Simulation summary

crystal  symmetry  case  method  remark  result  expt.
ZnSc2Se4  Fd-3m, #227  -  r2SCAN  -  highest principal lattice thermal conductivity (LTC) at 300 K from an r2SCAN phonon BTE calculation 6.62 W m⁻¹ K⁻¹  -
CdInSbTe  R3m  -  Boltzmann equation in the hybrid HSE06  -  ratio of coherences' conductivity κC to total lattice thermal conductivity at 300 K (Boltzmann equation, HSE06) 0.77 %; ratio of maximum to minimum directional lattice thermal conductivity at 300 K from the Boltzmann transport equation with HSE06 1.09; κL along the lowest-κ direction at 300 K (HSE06, BTE) 6.19 W m⁻¹ K⁻¹; mode-averaged phonon linewidth normalized by frequency at 300 K with the HSE06 hybrid functional 1.4 %; orientation-averaged phonon thermal conductivity at 300 K calculated with the HSE06 hybrid functional 6.54 W m⁻¹ K⁻¹  -
chromium dinitride  P6_3/mmc, #194  (0001) surface plane, spin-paired calculation  r2SCAN  -  surface formation energy 3.23 J m⁻²  -
barium tetrafluoroborate  C2/m, #12  -  r2SCAN+rVV10  -  mass per unit volume 3.83 g/cm^3; ΔE vs. competing phases -91 meV/atom; cohesive energy 5.53 eV/atom  -
zinc hexafluorostannate  R-3, #148  temperature: 300  Boltzmann equation in PET-MAD, on a structure that the potential relaxed and DFT didn't  -  Tr(κL)/3 at 300 K (BTE, ML interatomic potential) 4.87 W m⁻¹ K⁻¹; κph at 300 K along the most thermally conductive direction, from the BTE using a machine learning potential (MLP) 6.00 W m⁻¹ K⁻¹; min. principal κL (300 K, BTE, MLIP) 4.31 W m⁻¹ K⁻¹; MLIP-based Boltzmann-transport lattice thermal conductivity anisotropy (highest/lowest direction) at 300 K 1.39; Tr(κL)/3 of the isotope-pure crystal at 300 K from the phonon Boltzmann equation with an ML interatomic potential 4.90 W m⁻¹ K⁻¹; mean relative phonon linewidth at 300 K (BTE, machine-learning potential) 3.41 %  -
La5Sn2Bi2  Cmce  -  PBEsol  -  rigidity modulus 18 GPa; Young's modulus E 50 GPa  -
La3YO  Pm-3m, #221  -  r2SCAN+rVV10  -  mean atomic volume 27.6 Å3/atom  -
Ba2Sb  I4/mmm, #139  -  r2SCAN+rVV10  -  mass per unit volume 5.15 g/cm^3; ΔE vs. competing phases 22 meV/atom; cohesive energy 3.52 eV/atom; electronic DOS g(EF) 0.45 per eV per atom  density 5.23 g/cm³ (La2Sb type, X-ray diffraction)
calcium metavanadate  C2/m, #12  -  r2SCAN  -  highest Γ-point phonon frequency without LO–TO splitting 1001 cm^-1; position of the strongest Raman peak between 120 and 400 cm⁻¹ 162 cm^-1; Raman scattering efficiency of the strongest peak in the 120–400 cm⁻¹ range 535.7 10⁻⁹ per cm and steradian; integrated intensity of the strongest Raman peak between 120 and 400 cm⁻¹ relative to the whole spectrum 23 %; differential Raman cross-section per unit volume summed over all non-LO lines between 120 and 400 cm⁻¹ 1259.8 10⁻⁹ per cm and steradian  highest zone-centre phonon 958 cm⁻¹ (powder, Raman spectroscopy)
BiAlTeO6  P312, #149  -  AMSET without the carriers' screening of phonons (r2SCAN's bands fitted to HSE06's, with spin-orbit coupling)  -  μn at 900 K from AMSET 3 cm² V⁻¹ s⁻¹; AMSET power factor at 900 K and optimal electron doping 2.4 μW/(cm K²); thermoelectric power from AMSET for 10¹⁹ electrons/cm³ at 900 K -406 uV/K; peak n-type ZT at 900 K with an assumed lattice thermal conductivity 0.18; AMSET electron mobility along the second-best axis at 900 K 2 cm² V⁻¹ s⁻¹; 1/τ_POP (electrons, pure crystal, 900 K) 745.3 per ps  -
Sc6SbSe4  Cmcm, #63  -  r2SCAN+rVV10  -  energy width of the hyperbolic regime 0.00 eV; C* value in CIELAB colour space 17; CIE L* 66; CIELAB a* 3; b* (yellowness/blueness) 16; minimum plasma energy over polarizations 1.76 eV  -
HfMo2O6  P4_2/mnm, #136  -  r2SCAN  -  total magnetic moment per atom 0.44 μB/atom  -
Na3Sr2TaO6  C2/m, #12  -  PBE0  -  E_form -2.50 eV/atom  -
Zn3BeS4  I-42m, #121  -  B3LYP  -  high-frequency dielectric constant 5.12; lowest Γ-point optical vibrational wavenumber 107 cm^-1; highest optical phonon frequency for q → 0 including the nonanalytic term 528 cm^-1  -
MgBeTe2  I-42d, #122  -  Boltzmann equation in r2SCAN+rVV10  -  coherence fraction κC/(κP + κC) at 300 K from r2SCAN BTE calculations 0.73 %; lattice thermal conductivity anisotropy ratio κ_max/κ_min at 300 K (BTE, r2SCAN) 1.13; smallest principal value of the lattice thermal conductivity tensor at 300 K from the Boltzmann transport equation with r²SCAN 14.19 W m⁻¹ K⁻¹; mean relative spectral width of the phonon modes at 300 K from Boltzmann transport theory at the r²SCAN level 0.49 %; average κ_lat (r2SCAN+vdW, 300 K) 15.4 W m⁻¹ K⁻¹  -
Ba2SrUO6  Fm-3m, #225  carriers: electrons  HSE06  or more  HSE06 conduction-band effective mass in the light-mass direction neglecting spin–orbit interaction 50 m_e; HSE06 electron effective mass along the heaviest direction without SOC 50 m_e  -